## Ca1 N2 Zr1 (#166), at 12 GPa
TM results
cell volume per atom: 12.5 Å^3/atom

## Mo1 Si1 W2 (#40)
PBEsol+DMFT results
calculated energy band gap: 0.00 eV

## As1 Ga1 Na1 (#12)
HSE06 results
cell length a: 9.765 Å
lattice parameter b: 4.010 Å
c-axis lattice parameter: 7.281 Å
crystal density: 3.962 g/cc
average nearest-neighbor distance: 2.661 Å
β angle of the conventional unit cell: 99.68 °

## hexacelsian (barium aluminosilicate) (#147)
PBEsol results
cell volume per atom: 14.6 Å^3/atom
experiment: BaAl2Si2O8 (P21/c): volume 14.31 Å³/atom (diffraction)

## Ge1 Si3 W4 (#12), lattice fixed to that of Ti4Si3Ge
PBEsol results
remark: doubtful: a control may not isolate what it is meant to, or may not be quite as described
DOS within ~0.2 eV of EF: 0.721 states/eV per atom

## In2 Mg1 S1 Se3 (#1)
PBEsol results
bulk modulus: 29 GPa

## P4 Re1 Ta1 W2 (#5)
r²SCAN results
DOS within ~0.2 eV of EF: 0.393 states/eV per atom

## InAlO3 (R3m)
LDA results
remark: doubtful: it includes the strain energy of another functional's geometry
formation energy per atom: -2.60 eV atom⁻¹

## Nb2 V1 Zn1 (#123)
PET-OMat-S (machine-learned potential) results
Hill shear modulus: 39.52 GPa
aggregate Young's modulus Y (VRH): 108.8 GPa
stiffness matrix element C11: 216.8 GPa
stiffness matrix element C12: 134.7 GPa
stiffness matrix element C13: 119.0 GPa
stiffness matrix element C33: 168.9 GPa

## Li1 Mg1 Rb1 Se2 (#119)
PBEsol results
cell volume per atom: 25.5 Å^3/atom

## CrMoSi3C5 (R3m)
PET-OMat-S (machine-learned potential) results
cell volume per atom: 11.1 Å^3/atom

## Ca4Ga6O13 (I-43m)
PBEsol results
calculated Eg^dir: 3.204 eV

## rhombohedral BTO, -0.8% biaxial strain parallel to (11-20)
r²SCAN results
out-of-plane strain ε⊥ for the (11-20) orientation: 0.354 %

## fcc gold, -3% strain applied along the [001] axis
r²SCAN results
remark: doubtful: the k-mesh, or the interpolation on it, may be too coarse
bulk resistivity at room temperature: 2.9 micro-ohm cm
experiment: unstrained Au (fcc, Fm-3m): resistivity 2.22 μΩ cm (298 K)

## Hf1 S4 Se2 V2 (#164), lattice fixed to that of TiV2S4Se2
rVV10+SOC results
DOS within ~0.2 eV of EF: 0.369 states/eV per atom
maximum spin magnetic moment on a single atom: 0.936 Bohr magnetons
max. abs. orbital moment on a single atom: 0.008 Bohr magnetons

## Bi1 O1 Se1 (#139)
MACE-MPA-0 (machine-learned potential) results
cell volume per atom: 21.2 Å^3/atom

## Pt2Se3Te (P3m1), +2% uniaxial strain along [1-100], other dimensions held
rVV10 results
DOS within ~0.2 eV of EF: 0.328 states/eV per atom
ΔE vs. the undeformed cell: 4.175 meV per atom
σ (uniaxial, tension positive): 2.885 GPa

## KInS2 (I-4m2)
PET-OMAD-S (machine-learned potential) results
Hill shear modulus: 14.95 GPa
aggregate Young's modulus Y (VRH): 38.91 GPa
stiffness matrix element C11: 80.58 GPa
stiffness matrix element C12: 5.41 GPa
stiffness matrix element C13: 16.28 GPa
stiffness matrix element C33: 57.59 GPa

## As1 B3 P1 Sb1 (#156)
PBEsol+D3(BJ) results
effective mass of electrons: 0.30 mₑ

## Br4 Cd1 Rb2 (#139), lattice fixed to that of Rb2CrBr4
PBEsol results
lowest optical-branch frequency at the BZ center (negative for an imaginary mode): 28.66 1/cm

## Au4 Ca1 Sb2 (#166)
PET-OMAD-S (machine-learned potential) results
formation energy per atom: -0.28 eV atom⁻¹

## lithium zinc iodide (#65)
PBEsol results
aggregate shear-wave velocity VS: 1.574 km s⁻¹
Debye temperature from elastic wave velocities: 170.1 K

## LiAgZnBr4 (I-4)
optB88-vdW results
Debye temperature from elastic wave velocities: 125.5 K

## Al1 Ga1 Ta1 Ti1 (#47)
MACE-MPA-0 (machine-learned potential) results
remark: without LO-TO splitting
highest Γ-point phonon frequency: 256 1/cm

## Al1 Ca4 Zn1 (#123)
LDA results
cell volume per atom: 27.9 Å^3/atom

## ZrRhAg2 (I4/mmm)
PBEsol results
calculated energy band gap: 0.00 eV

## Y2CuGa (Fm-3m)
PBEsol results
lowest optical-branch frequency at the BZ center (negative for an imaginary mode): 71.56 1/cm
300 K electron mean free path: 3.306 nm

## GaAlP2 (R3m)
MS2 results
total energy with respect to the P-4m2 structure: -0.30 meV per atom

## SrAgPt2Sn (I-4m2)
SCAN results
formation energy per atom: -0.68 eV atom⁻¹

## Nb3 Ti1 (#123)
vdW-DF2 results
calculated energy band gap: 0.00 eV

## Cl2 Fr2 K2 O1 (#139)
DD-r2SCANH results
calculated energy band gap: 3.92 eV

## Ca1 Ga2 Se2 Te2 (#66)
PBEsol results
effective mass of electrons: 0.31 mₑ